Task: estimate the PET-OMat-S (machine-learned potential) result for rutile VO2 (No. 136) (remark: doubtful: it relaxed to a cell whose proportions differ from the given one's by over 8%).
Answer: cell volume per atom 10.3 A^3/atom
As measured, it has a volume of 9.77 Å³/atom (diffraction).

Q: What does CHGNet 0.3.0 (machine-learned potential) give for MgO (No. 225) ((001) in-plane biaxial strain of +1%)?
A: The cell volume per atom is 9.8 A^3/atom.
As measured, unstrained MgO (Fm-3m) has a volume of 9.33 Å³/atom (298 K, diffraction).

Task: estimate the MACE-MPA-0 (machine-learned potential) result for In2GaAl4P7 (No. 44) ((001) in-plane biaxial strain of +0.5%).
Answer: cell volume per atom 22.4 A^3/atom

Task: estimate the DFT (LDA) result for ScYAl2O6 (No. 164).
Answer: cell volume per atom 10.7 A^3/atom

Task: estimate the DFT-PBE result for YInO3 (No. 155).
Answer: cell volume per atom 14.1 A^3/atom
Experimentally, YInO3 (P63cm) has a volume of 13.86 Å³/atom (diffraction).

Q: What does MACE-MPA-0 (machine-learned potential) give for ScAlO3 (No. 155) (external pressure of 8 GPa)?
A: The cell volume per atom is 9.9 A^3/atom.
As measured, ScAlO3 (Pnma) at ambient pressure has a volume of 9.30 Å³/atom (diffraction).

Task: estimate the DFT-r2SCAN result for Mg2Cd4S3Se3 (No. 156).
Answer: cell volume per atom 26.3 A^3/atom

Q: What does DFT-PBEsol give for chalcopyrite CdGeAs2 (I-42d) (-0.75% biaxial strain in the (001) plane)?
A: The cell volume per atom is 24.8 A^3/atom.

Task: estimate the SevenNet-l3i5 (machine-learned potential) result for SnZnTe2 (R-3m).
Answer: cell volume per atom 28.2 A^3/atom

Q: What does DFT-PBE give for Cs4PbSnSe6 (Cm) (+3% biaxial strain in the (001) plane)?
A: The cell volume per atom is 45.3 A^3/atom.

Q: What does MEAM (force field) give for MnFe4 (No. 139) (remark: doubtful: it relaxed to a cell whose proportions differ from the given one's by over 8%)?
A: The cell volume per atom is 11.9 A^3/atom.

Task: estimate the Stillinger-Weber (force field) result for Zn3SSeTe (No. 156).
Answer: cell volume per atom 23.9 A^3/atom